Computed values

With PBEsol+D3(BJ), we obtain for RbGeF₂Cl [P2₁/m] a calculated direct gap E_g,dir of 3.733 eV.
As measured, MgZn2O3 (alloy, P63mc) has a band gap of 3.99 eV (film, optical transmission). With DFT-HSE06, we obtain for the (010) surface of MgZn2O3 [Cc] (9.6 Å film) a calculated VBM–CBM gap of 3.41 eV.
With DFT-PBEsol, we obtain for a Nb atom occupying a Pt lattice site in 1T-PtTe₂ (11.1% Nb doping) (remark: doubtful: it relaxed to a cell whose proportions differ from the given one's by over 8%) a density of electronic states g(E) within roughly 0.4 eV on either side of the Fermi level of 0.450 states/eV per atom.
Calculations on Hf₂Ta₂SSe₇ [P3m1] with HSE06+D3(BJ) yield a density of electronic states g(E) within roughly 0.4 eV on either side of the Fermi level of 0.298 states/eV per atom.
Calculations on a neutral missing Ag atom (next to 5 Ag, 5 Al and 2 Y) in YAg₇Al₅ [C2] (26 atoms/cell) with DFT (LDA) yield a density of electronic states g(E) within roughly 0.4 eV on either side of the Fermi level of 0.330 states/eV per atom.
With DFT (LDA), we obtain for a (101̄0)-oriented MgScNi surface [P6̄2m] (6.1 Å thick film) an electron work function of 3.53 eV.
With DFT-HSE06, we obtain for a Sn atom occupying a Nb lattice site (site 2 of 2) in Ti₂WNb₂C₅ [R3m] (1 in every 8 substituted) a substitution energy of 6.15 eV.
Calculations on an Ag atom occupying a Pd lattice site in Pd₂Sn₃ [P6₃/mmc] (1 in every 12 substituted) with DFT-r2SCAN yield a density of electronic states g(E) within roughly 0.4 eV on either side of the Fermi level of 0.338 states/eV per atom.
Calculations on NbCoGe [F-43m] with DFT-HSE06 yield a calculated maximum gap around the Fermi energy of 1.663 eV and a calculated energy of the lowest unoccupied state relative to the highest occupied state of 1.663 eV.
Calculations on a (110)-oriented TaPd surface [P4/nmm] (7.0 Å thick film) with MGGAC yield an electron work function of 4.59 eV.
With DFT-r2SCAN, we obtain for Mg2CdZnS4 [Cm] a min. internuclear distance of 2.343 Å.
Calculations on a Pd atom occupying a Pt lattice site in PtCuAl [P3̄m1] (1 in every 12 substituted) with DFT-PBEsol yield a density of electronic states g(E) within roughly 0.4 eV on either side of the Fermi level of 0.345 states/eV per atom.
Calculations on Fe3Co2Pd [P4/mmm] with r2SCAN+rVV10 yield a V/N of 12.1 Å³ per atom.
Calculations on a (110)-oriented Ba₅AgZn₄ surface [P4/mmm] (8.5 Å thick film) with DFT-r2SCAN yield a mean nearest-neighbour (NN) spacing of 3.432 Å, a slab thickness between the outermost nuclei of 5.811 Å and a min. internuclear distance of 3.333 Å.
With DFT-HSE06, we obtain for a Li atom occupying an Al lattice site in Nb₄AlC₃ MAX phase (12.5% Li doping) a density of electronic states g(E) within roughly 0.4 eV on either side of the Fermi level of 0.206 states/eV per atom.
With MACE-MPA-0 (machine-learned potential), we obtain for VIr₈ [I4/mmm] a stiffness matrix element C44 of 239.3 GPa, a ν_VRH of 0.274, a longitudinal sound speed in the polycrystalline material of 5.740 km/s, a v_t (polycrystal) of 3.201 km/s and a θ_D from the mean sound velocity of 437.1 K.